| formula | space group | case | functional | remark | result | lab value |
|---|---|---|---|---|---|---|
| K2GaBO4 | F-43m, no. 216 | at 7.5 gigapascals | HSE06@PBE | - | computed direct band gap 5.605 eV | - |
| PdCu2AuSn2 | I4mm, no. 107 | - | PET-OMat-S (machine-learned potential) | - | mean atomic volume 18.0 Å3/atom | - |
| ordered Cd0.5Zn0.5S0.5Se0.5 | P3m1, no. 156 | - | CHGNet 0.3.0+D3(BJ) (machine-learned potential) | - | bulk modulus B_0 60 GPa | - |
| Mg6LaAg | Amm2 | at 1.5 GPa | SevenNet-0 (machine-learned potential) | - | mean atomic volume 23.7 Å3/atom | - |
| BAs | P63/mmc, no. 194 | -3% isotropic strain within the (0001) plane | rev-vdW-DF2 | - | computed VBM–CBM gap 0.00 eV | unstrained BAs (cubic, F-43m): band gap = 1.81 eV |
| TaWC2 | R-3m, no. 166 | +3.6% uniaxial strain parallel to [0001] | LAK | - | density of states N(E) averaged over approximately E_F ± 0.2 eV 0.358 states/eV per atom; Fermi-surface average of v_F 8.135 10⁵ m/s | - |
| TiTaGeSi3 | C222, no. 21 | - | r2SCAN meta-GGA | - | d_max from Ti to its first coordination shell 3.264 angstrom | - |
| ordered GaTe0.5S0.5 | R-3m, no. 166 | +0.5% isotropic strain within the (10-10) plane | DFT-LDA | - | computed VBM–CBM gap 0.00 eV | - |
| TiMoN | Imma, no. 74 | +0.5% uniaxial strain parallel to [010] | DFT (PBEsol) | - | a-axis lattice constant 4.142 angstrom; unit cell dimension b 4.275 angstrom; unit-cell parameter c 8.007 angstrom; density ρ 7.396 g/cm3; mean distance to the closest neighbouring atom 2.023 angstrom; smallest first-neighbour distance of nitrogen 1.989 angstrom | - |
| NaGdGa6 | P4/mmm | - | r2SCAN+D3(BJ) | - | density of states N(E) averaged over approximately E_F ± 0.2 eV 0.394 states/eV per atom; degree of spin polarisation around E_F 0.65 %; largest single-site spin moment (m_max) 6.837 μB | - |
| TiSnS3Se | P3m1, no. 156 | - | DFT (PBE) | doubtful: it includes the strain energy of another functional's geometry | formation enthalpy -0.74 eV/atom | - |
| AgIn | P4/mmm, no. 123 | +1% (100) biaxial strain, out-of-plane dimension fixed | DFT (PBEsol) | without LO-TO splitting | maximum zone-center phonon frequency (no LO-TO splitting) 120 cm⁻¹ | - |
| LiZnP | F-43m, no. 216 | +1% uniaxial strain parallel to [001] | DFT (PBEsol) | doubtful | applied uniaxial stress (σ > 0 for tension) 1.166 GPa | - |
| HgTe | F-43m | - | DFT (PBEsol) | - | bulk modulus B_0 42 GPa | bulk modulus = 44 GPa (cubic ZnS type, mean cation polyhedral modulus, equals crystal's by symmetry) |
| ordered Sc0.6In0.4N | I4/mmm, no. 139 | +1.5% isotropic strain within the (110) plane | DFT (PBEsol) | - | strain along the (110) plane normal -1.000 % | - |
| Zr2FeBiTe2 | P-4m2, no. 115 | +1.5% isotropic strain within the (001) plane | DFT (PBEsol) | - | density of states N(E) averaged over approximately E_F ± 0.2 eV 0.809 states/eV per atom; degree of spin polarisation around E_F -21.23 %; largest single-site spin moment (m_max) 2.480 μB; elastic strain energy 4.229 meV/atom; avg. in-plane stress (+ = tension) 2.127 GPa | - |
| TaV2MoSe6 | R3, no. 146 | +2.25% (0001) biaxial strain, out-of-plane dimension fixed | revTPSS | doubtful | largest single-site spin moment (m_max) 2.133 μB | - |
| MnCoPtCu | Pmmm, no. 47 | - | MACE-MPA-0 (machine-learned potential) | - | Voigt–Reuss–Hill shear modulus 82.25 GPa; Young's modulus (Voigt–Reuss–Hill average) 214.0 GPa; VRH Poisson's ratio 0.301; polycrystalline longitudinal elastic wave velocity v_l 4.963 km s⁻¹; transverse acoustic velocity v_T in polycrystalline form 2.650 km s⁻¹; Debye characteristic temperature from elastic data 372.9 K | - |
| Pt3Zn3AlSn | Amm2, no. 38 | - | DFT (PBEsol) | - | density of states N(E) averaged over approximately E_F ± 0.2 eV 0.296 states/eV per atom | - |
| bcc Cr | - | - | r2SCAN meta-GGA | doubtful | mean atomic volume 11.3 Å3/atom | volume = 11.99 Å³/atom (diffraction) |
| ThCr2Si2-type BaRu2As2 | - | -1.5% isotropic strain within the (001) plane | PET-MAD-S 1.6 (machine-learned potential) | - | mean atomic volume 21.2 Å3/atom | - |
| CuInO2 | P63/mmc, no. 194 | - | revPBE | - | min. optical phonon freq. at Γ (imag. as negative) 33.28 cm⁻¹ | - |
| ScNbSn4 | I422, no. 97 | - | DFT (PBEsol) | - | density of states N(E) averaged over approximately E_F ± 0.2 eV 0.742 states/eV per atom | - |
| Ga3BAs4 | P-43m | - | DFT (PBE) | - | a-axis lattice constant 5.531 angstrom; density ρ 5.099 g/cm3; mean distance to the closest neighbouring atom 2.288 angstrom | - |
| Zr3CN2 | Immm, no. 71 | -1% uniaxial strain parallel to [001] | DFT (PBEsol) | - | mean atomic volume 12.0 Å3/atom | - |
| Pt3NiAl4 | R3, no. 146 | +1% isotropic strain within the (0001) plane | rev-vdW-DF2 | - | density of states N(E) averaged over approximately E_F ± 0.2 eV 0.193 states/eV per atom | - |
| TlBiO3 | Pbcm, no. 57 | - | r2SCAN meta-GGA | - | min. optical phonon freq. at Γ (imag. as negative) -154.8 cm⁻¹ | - |
| WMoSe4 | - | sheet, +4.5% biaxial strain in its plane | DFT-LDA | - | computed VBM–CBM gap 1.08 eV | - |
| Pb2InTaO6 | I4/m, no. 87 | - | MACE-MPA-0 (machine-learned potential) | - | mean atomic volume 14.2 Å3/atom | - |
| rhombohedral Bi | R-3m | - | DFT (PBE) | - | a-axis lattice constant 4.584 angstrom; unit-cell parameter c 12.12 angstrom; density ρ 9.443 g/cm3; mean distance to the closest neighbouring atom 3.106 angstrom | a = 4.546, c = 11.862 Å (rhombohedral layered (hexagonal setting), single crystal, 300 K, X-ray diffraction), density = 9.8 g/cm³ (native bismuth) |
| FeCo2Ga | Cmmm, no. 65 | +3% isotropic strain within the (001) plane | SevenNet-0 (machine-learned potential) | - | elastic strain energy 5.177 meV/atom; avg. in-plane stress (+ = tension) 2.437 GPa | - |
| ordered Cs0.25Rb0.75Au | P4/mmm, no. 123 | 50% unlike-species pairs, P4/mmm ordering | DFT-LDA | - | total-energy difference E − E(ordered Im-3m) -2.104 meV/atom | - |